Calculated properties

trigonal NbMoN₂ (space group P-3m1)
functional: PET-OMAD-S (machine-learned potential)
bulk modulus: 319 GPa

half-Heusler ZrPtSn
functional: GGA-PBE
bulk modulus: 134 GPa

orthorhombic CSi₇ (space group Amm2)
functional: PET-OMat-S (machine-learned potential)
bulk modulus: 96 GPa

cubic PbTiO₃
functional: PW91
bulk modulus: 175 GPa
measured: PbTiO3 (tetragonal perovskite, P4mm): bulk modulus 88 GPa (single crystal, Brillouin light scattering)

Ti3Sn3N8 (space group P-6)
functional: GGA-PBE
bulk modulus: 123 GPa

orthorhombic MnPdPtNi (space group Pmmm)
functional: MACE-MPA-0 (machine-learned potential)
bulk modulus: 172 GPa

HgSiNBi (space group P3m1)
functional: GGA-PBE
bulk modulus: 51 GPa

HgTe (space group F-43m), on the lattice of CdTe
functional: GGA-PBE
bulk modulus: 37 GPa
measured: unstrained HgTe (F-43m): bulk modulus 42.3 GPa

cubic SrTiO₃
functional: MACE-MPA-0+D3(BJ) (machine-learned potential)
bulk modulus: 180 GPa
measured: bulk modulus 174 GPa (perovskite, isotropic aggregate)

ZnGeH6 (space group Imma)
functional: PET-OMat-S (machine-learned potential)
bulk modulus: 27 GPa

monoclinic AgCu₄Al₅ (space group C2/m)
functional: PET-OMat-S (machine-learned potential)
bulk modulus: 101 GPa

ScGaAl2N4 (space group P3m1)
functional: MACE-MPA-0 (machine-learned potential)
bulk modulus: 162 GPa

tetragonal NaCuBr₂ (space group P4/mmm)
functional: GGA-PBE
bulk modulus: 32 GPa

orthorhombic TaMoRuCo (space group Pmmm)
functional: PET-OMat-S (machine-learned potential)
bulk modulus: 240 GPa

tetragonal Pb₂ZrTiO₆ (space group P4/mmm)
functional: r²SCAN
bulk modulus: 181 GPa
measured: PbZr0.5Ti0.5O3 (alloy): bulk modulus 76 GPa (ceramic, sample possibly porous)

triclinic TiSn₂SiO₈ (space group P-1)
functional: rigid-ion Morse (force field)
bulk modulus: 236 GPa

cubic Fe (space group Fm-3m)
functional: MACE-MPA-0 (machine-learned potential)
bulk modulus: 64 GPa
measured: Fe (α, bcc, Im-3m): bulk modulus 173 GPa (single crystal, 298 K, derived from measured single-crystal elastic constants)

hexagonal Rh₂Co₃Al₅ (space group P-6m2)
functional: PET-OMat-S (machine-learned potential)
bulk modulus: 107 GPa

rhombohedral Cu₃SbS₃ (space group R3c)
functional: PET-OMat-S+D3(BJ) (machine-learned potential)
bulk modulus: 49 GPa

trigonal Ta₂Mo (space group P-3m1)
functional: PET-OMAD-S (machine-learned potential)
bulk modulus: 202 GPa

6H-ZnS
functional: PET-OMat-S (machine-learned potential)
bulk modulus: 70 GPa
measured: ZnS (phase not stated): bulk modulus 77.6 GPa

rhombohedral MgZnO₂ (space group R-3m)
functional: PET-MAD-S 1.6 (machine-learned potential)
bulk modulus: 170 GPa

rhombohedral Y₄Se₃ (space group R-3m)
functional: PET-OMAD-S (machine-learned potential)
bulk modulus: 70 GPa

Mn (space group Fm-3m)
functional: GGA-PBE
bulk modulus: 283 GPa
measured: Mn (I-43m): bulk modulus 131 GPa (powder, X-ray diffraction in a diamond anvil cell to 42 GPa)

Rh
functional: GGA-PBE
bulk modulus: 258 GPa
measured: bulk modulus 280.1 GPa (fcc)

orthorhombic Pb₂CdSe₃ (space group Immm)
functional: PET-OMat-S (machine-learned potential)
bulk modulus: 48 GPa

B2 YAu
functional: GGA-PBE
bulk modulus: 85 GPa

monoclinic LaLuSe₃ (space group P2₁/m)
functional: MACE-MPA-0+D3(BJ) (machine-learned potential)
remark: doubtful: it relaxed to a cell whose proportions differ from the given one's by over 8%
bulk modulus: 45 GPa

tetragonal SnSi₃ (space group P-4m2)
functional: GFN1-xTB (tight binding)
bulk modulus: 80 GPa

rhombohedral Ag₂I₃ (space group R-3c)
functional: GGA-PBEsol
bulk modulus: 35 GPa

rhombohedral HfNiSi₄ (space group R-3m)
functional: PET-OMat-S (machine-learned potential)
bulk modulus: 132 GPa

CuAu-ordered InGaSb₂
functional: r²SCAN
bulk modulus: 47 GPa